BaYCo4P4 (101) (No. 123), thickness t = 3.5 Å by r²SCAN (remark: doubtful) -> work function 4.25 eV
Pd5Se4 (010) (No. 14), thickness t = 4.6 Å by PBEsol -> work function 5.17 eV
Y4S3O4 (No. 38) by r²SCAN -> lattice constant a 8.151 Å, lattice constant b 3.776 Å, lattice constant c 12.08 Å
PtPbAsO6 (No. 149), neutral native lead interstitial, 27-atom supercell by PBEsol -> density of states within about 0.4 eV of the Fermi level 0.243 states/eV per atom
Mg2YPd (001) (No. 63), thickness t = 16.5 Å by HSE06 -> calculated band gap 0.00 eV
La2Ir, film with its surfaces parallel to the (10-10) planes, ≈11 Å thick, La → Lu substitution at the outermost La sites by r²SCAN -> work function 3.06 eV
Ba3Sr3TiO8 (C2/m) by HSE06 (remark: doubtful) -> hole mass (harmonic mean over directions) 0.975 m_e
HfNb5Pd4Al6 (Amm2) by HSE06 -> formation energy -0.39 eV/atom
Zr8Cu2GaPd (No. 89) by PBEsol -> density of states within about 0.4 eV of the Fermi level 1.203 states/eV per atom, energy of mixing from Zr4CuGa and Zr4CuPd in the I422 structure 16.14 meV/atom
ZrPdHg2 (No. 123) by mBEEF -> density of states within about 0.4 eV of the Fermi level 0.819 states/eV per atom
HfZr3STe7 (No. 156), neutral antisite zirconium on the tellurium sublattice (site 4 of 7), 48-atom host supercell, chemical potentials taken from the elemental phases by optPBE-vdW (remark: doubtful: it includes the strain energy of another functional's geometry) -> formation energy 2.99 eV
LiMgPtSb (F-43m), neutral Pt-on-Sb antisite, 32-atom cell, from the pure elements by SevenNet-0 (machine-learned potential) -> formation energy -0.24 eV
PtPd2Te6 (10-10) (No. 148), thickness t = 8.1 Å by PET-MAD-S 1.6 (machine-learned potential) -> surface energy 0.69 J/m2
ThPtAl (No. 189) by r²SCAN -> formation energy -1.16 eV/atom
InGaSSe (No. 12), neutral vacant gallium site, 24-atom host supercell, chemical potentials taken from the elemental phases by LDA (remark: doubtful: it includes the strain energy of another functional's geometry) -> formation energy 3.13 eV
1T-tantalum carbosulfide, nanosheet, 1-layer-thick film by rVV10 -> cleavage energy 0.48 J/m2
ordered Ti0.5Zr1.5Pd (No. 99) by PBEsol -> density of states within about 0.4 eV of the Fermi level 0.772 states/eV per atom, shear modulus (Hill average) 51.58 GPa, Young's modulus (Hill average) 137.8 GPa, elastic constant C11 213.0 GPa, elastic constant C12 94.21 GPa, elastic constant C13 120.0 GPa
Ca3PdCu (010) (No. 11), thickness t = 4.2 Å by PBEsol -> work function 2.73 eV
YNi4GaAl2 (11-20) (No. 166), thickness t = 10.0 Å by r²SCAN -> density of states within about 0.2 eV of the Fermi level 0.541 states/eV per atom
fergusonite cerium niobate by SevenNet-l3i5 (machine-learned potential) -> volume 13.6 Å³/atom [observed: volume 13.54 Å³/atom (100 K, diffraction)]
Ba2In5AlGa2 (No. 115) by TM -> calculated band gap 0.00 eV
Ba2Pt5Ga4 (No. 69), aluminum-for-gallium substitution, 1/12 substitution by HSE06 -> substitution energy -0.32 eV
RaPdO2 (No. 63), phosphorus-for-oxygen substitution, 1/16 substitution by mBEEF -> net spin moment of the cell 1.001 μB, largest spin moment on one atom 0.306 μB
Hf2Rh6C (111) (No. 225), thickness t = 4.6 Å by PET-OMAD-S (machine-learned potential) -> surface energy 2.13 J/m2